Simulation summary

PBE+D3(BJ) run on monoclinic Se₄SnZr [P2/m, No. 10] finished: electronic DOS in a window of about ±0.2 eV centered on the Fermi energy = 0.238 states/eV per atom
DFT (PBE) run on K2TaSbO6 [Fm-3m], at 9 GPa finished: mean atomic volume = 12.4 Å³ per atom
SCAN run on tetragonal Al₂MnW [P4/mmm, No. 123] finished: electronic DOS in a window of about ±0.2 eV centered on the Fermi energy = 0.422 states/eV per atom, average band velocity magnitude at EF = 4.221 10⁵ m/s, spin polarisation of the electronic states near the Fermi level = -26.09 %, highest spin magnetic moment among all atomic sites = 3.276 μB
MACE-MPA-0 (machine-learned potential) run on cubic AlBa₂O₆Ta [Fm3̄m, No. 225] finished: mean atomic volume = 13.0 Å³ per atom
DFT (PBE) run on rhombohedral Pb₂SSe [R3m, No. 160] finished: lattice parameter a = 4.777 Å, unit cell dimension c = 23.54 Å, mass per unit volume = 5.627 g/cm³, mean NN distance = 2.911 Å, min. NN distance for Pb = 2.889 Å
DFT (PBEsol) run on hexagonal Ir₃LaSi₂ [P6/mmm, No. 191] finished: mean atomic volume = 16.5 Å³ per atom
GLLB-SC run on Br₄CdPb, ultrathin sheet finished: hole conductivity effective mass (directional harmonic mean) = 1.214 m_0
DFT (PBE) run on monoclinic GeNiPtSi [Pm, No. 6] finished: formation energy per atom = -0.46 eV atom⁻¹
DFT (LDA) run on cubic CsI₃Pb [Pm3̄m, No. 221], at 2 GPa finished: lattice parameter a = 5.968 Å, mass per unit volume = 5.632 g/cm³, mean NN distance = 3.231 Å [lab value: CsI3Pb (cubic perovskite, Pm-3m) at ambient pressure: a = 6.289 Å]
PBE+D3(BJ) run on hexagonal SSeW [P6̄m2, No. 187], at 3 GPa finished: mean atomic volume = 17.8 Å³ per atom
DFT (PBEsol) run on cubic Fe₄N [Pm3̄m, No. 221], moments aligned ferromagnetically finished: mean atomic volume = 10.1 Å³ per atom [lab value: Fe4N (P-43m): volume 10.89 Å³/atom (diffraction)]
SevenNet-l3i5 (machine-learned potential) run on InScO3 [Pm-3m] finished: mean atomic volume = 13.5 Å³ per atom
DFT (PBE) run on MoSn2 [P6222] finished: wavenumber of the lowest-lying optical phonon at the Brillouin zone centre (negative if imaginary) = 81.56 1/cm
DFT (LDA) run on monoclinic MgO₂Zn [C2/m, No. 12] finished: calculated minimum direct band gap = 2.658 eV [lab value: MgO2Zn (alloy, P63mc): band gap 4.5 eV (film)]
DFT (PBE) run on rhombohedral O₆Pb₂TiZr [R3m, No. 160] (remark: doubtful: it includes the strain energy of another functional's geometry) finished: formation energy per atom = -2.38 eV atom⁻¹
DFT (PBE) run on orthorhombic C₄TiVZr₂ [Pmmm, No. 47], +1% [100] uniaxial strain finished: electronic DOS in a window of about ±0.2 eV centered on the Fermi energy = 0.321 states/eV per atom, energy difference ΔE with respect to the unstrained lattice = 1.409 meV/atom, uniaxial tensile stress (negative in compression) = 3.948 GPa
PET-OMat-S (machine-learned potential) run on cubic In₂NiO₄ [Fd3̄m, No. 227] (remark: without LO-TO splitting) finished: maximum zone-center phonon frequency (no LO-TO splitting) = 557 1/cm
DFT (PBEsol) run on orthorhombic AlO₄V [Cmmm, No. 65] finished: formation energy per atom = -2.61 eV atom⁻¹
DFT (LDA) run on trigonal Ga₃InTe₄ [P3m1, No. 156], (0001) plane strained biaxially by +2% finished: mean atomic volume = 31.2 Å³ per atom
DFT (PBE) run on orthorhombic Ag₃AuBi₃Sb [Pmm2, No. 25] finished: electronic DOS in a window of about ±0.2 eV centered on the Fermi energy = 0.343 states/eV per atom
MACE-MPA-0 (machine-learned potential) run on α-AlC₂Ti₃ finished: mean atomic volume = 12.7 Å³ per atom
DFT (PBE) run on cubic PtSi [F4̄3m, No. 216] finished: bulk elastic modulus = 123 GPa
DFT (LDA) run on tetragonal CaCl₄Sn [P4/nmm, No. 129] finished: hole conductivity effective mass (directional harmonic mean) = 1.431 m_0
DFT (PBEsol) run on tetragonal Co₃Ru₃TaTi [P4mm, No. 99], (001) plane strained biaxially by -3% finished: mean atomic volume = 12.4 Å³ per atom
DFT (PBEsol) run on orthorhombic BaCuF₄ [Cmc2₁, No. 36], +2% strain along the [100] axis, no transverse cell relaxation (remark: doubtful) finished: uniaxial tensile stress (negative in compression) = 1.725 GPa
PBE+U run on monoclinic LiNa₃O₁₆V₈ [Pm, No. 6] finished: magnetic moment per atom = 0.43 μB/atom
DFT (PBEsol) run on trigonal Cu₂Sb₂Sr [P3̄m1, No. 164] finished: mean atomic volume = 23.9 Å³ per atom
PBE+D3(BJ) run on monoclinic NiPS₃ [C2/m, No. 12], (001) plane strained biaxially by +3% finished: lattice parameter a = 5.919 Å, unit-cell parameter b = 10.26 Å, unit cell dimension c = 6.388 Å, mass per unit volume = 3.341 g/cm³, mean NN distance = 2.136 Å, minimum distance from P to its nearest neighbors = 2.058 Å [lab value: NiPS3 (monoclinic layered, C2/m): a = 5.811, b = 10.089, c = 6.628 Å (on the paper's own axes)]
GW (G₀W₀@PBE) run on monoclinic Mo₂SSe₂Te [Pm, No. 6], -3% [010] uniaxial strain finished: calculated energy gap = 1.05 eV
DFT (PBE) run on tetragonal BiCa₂O₆Sc [P4/mmm, No. 123] finished: mean atomic volume = 14.2 Å³ per atom
PBE+D3(BJ) run on rhombohedral AlGaN₂ [R3m, No. 160], R3m ordering, 50% unlike pairs (remark: doubtful: it includes the strain energy of another functional's geometry) finished: energy per atom referenced to the Pm atomic arrangement = 1.383 meV/atom
r²SCAN+rVV10 run on zircon-type GeO₄Th finished: mean atomic volume = 14.3 Å³ per atom [lab value: volume 14.24 Å³/atom (diffraction)]